Simulation summary

Task: estimate the r²SCAN result for monoclinic RhLi3O4 (C2/m).
Answer: net spin moment 0.00 μB/atom

Q: What does r²SCAN shifted to the HSE06 gap give for Sr3AgBiO6 (R-3c)?
A: The static refractive index n(0) is 1.99, the optical permittivity ε_opt is 3.97, the n(589 nm) is 2.05, the birefringence in the long-wavelength limit is 0.029, the birefringence value (Δn) at λ = 589 nm is 0.030 and the Abbe number (νd) is 20.

Task: estimate the r²SCAN result for orthorhombic Co2Ho3Ge3 (Cmcm) (remark: 4f levels left out).
Answer: computed bandgap 0.00 eV

Q: What does r²SCAN+SOC give for orthorhombic ZrAg2Cs2S4 (C222)?
A: The valence-band spin-splitting energy is 10 meV, the valence-band spin-splitting coefficient α is 0.08 eV Å, the spin-splitting energy ΔE (CB) is 0.00 meV and the coefficient α of the linear-in-k spin splitting in the conduction band is 0.08 eV Å.

Q: What does r²SCAN give for monoclinic TaP2 (C2/m)?
A: The computed Eg^SOC is 0.00 eV.

Task: estimate the r²SCAN result for rhombohedral CsSbF6 (R-3).
Answer: volume 18.1 Å³ per atom
Measurements on CsSbF6 (R-3) find a volume of 18.62 Å³/atom (diffraction).

Q: What does r²SCAN give for orthorhombic RhPdNiS4 (Imma)?
A: The wavelength at the reflectance minimum is 560 nm and the reflectivity at the dip is 44 %.

Q: What does r²SCAN give for orthorhombic Mo2C (Pnnm)?
A: The K0 is 307 GPa.
In experiments on Mo2C (phase not stated), the bulk modulus is 307 GPa.